formula; space group; method; remark; bulk modulus [GPa]; observed
Al3GaAs2Sb2; P3m1; PET-MAD-S 1.6 (machine-learned potential); -; 59; -
KRbWCl₆; F4̄3m; PBEsol; -; 16; -
Ge₃N₄; I4̄3d; PBEsol; -; 188; Ge3N4 (Fd-3m): bulk modulus = 322 GPa (laser ultrasonics)
SrCuMnAs₂; I4̄m2; SevenNet-l3i5 (machine-learned potential); doubtful: it relaxed to a cell whose proportions differ from the given one's by over 8%; 49; -
AlIn3N4; P-43m; optB88-vdW; -; 131; -
Ni₂HfTiO₆; R3; CHGNet 0.3.0 (machine-learned potential); -; 138; -
BiSbSeTe₂; P2/m; PET-OMAD-S+D3(BJ) (machine-learned potential); -; 45; -
PtPdGeSi; Pmn2₁; MACE-MPA-0 (machine-learned potential); -; 143; -
Fe4Co6AlGa; I4/mmm; PET-OMat-S (machine-learned potential); -; 173; -
CoRu2Si6; Immm; PET-OMat-S (machine-learned potential); -; 167; -
CuPt-ordered InGaSb2; R3m; SevenNet-l3i5 (machine-learned potential); -; 32; -
VCoSi; F-43m; r2SCAN; -; 209; -
Al3InSb4; P-43m; PET-OMAD-S+D3(BJ) (machine-learned potential); -; 54; -
Pd2PtNi12; C2/m; MACE-MPA-0 (machine-learned potential); -; 206; -
CaCdZn; Ima2; PET-MAD-S 1.6 (machine-learned potential); -; 43; -
BiSbSe2Te; P2/m; SevenNet-0+D3(BJ) (machine-learned potential); -; 44; BiSbSe2Te (alloy, R-3m): bulk modulus = 46.5 GPa (high-pressure X-ray diffraction)
TaNbAsP; Imm2; PET-OMAD-S (machine-learned potential); -; 180; -
YGaO3; R3c; MACE-MPA-0 (machine-learned potential); -; 122; -
ordered InBr₀.₅I₀.₅; C2/m; PBEsol; -; 21; -
MgSnAs₂; R3m; RPBE; -; 39; -
NaTh₃; Pm3̄m; PBEsol; -; 49; -
Cd6Te2S3Se; Cm; Stillinger-Weber (force field); -; 52; -
CsKPbO₃; P2₁/m; SevenNet-0 (machine-learned potential); -; 30; -
VMoNi₄; C2/m; PET-OMat-S (machine-learned potential); -; 211; -
ordered Mg₀.₂Zn₀.₈O; Cm; SevenNet-0 (machine-learned potential); -; 126; -
Ti₂FeCo; P4/mmm; SevenNet-l3i5 (machine-learned potential); -; 178; -
ordered Li₂Se₀.₇₅S₀.₂₅; Pm3̄m; PBEsol; -; 37; -
LaScBiAlO₆; R3; PBE; -; 125; -
FePtPdNi; Pmmm; EAM (force field); -; 194; -
C; Fd3̄m; PBEsol; -; 454; bulk modulus = 442 GPa (diamond, isothermal)
Sc₄C₃N; Pm3̄m; r2SCAN+D3(BJ); -; 175; -
MgCuPI; Pmm2; PET-MAD-S 1.6 (machine-learned potential); -; 39; -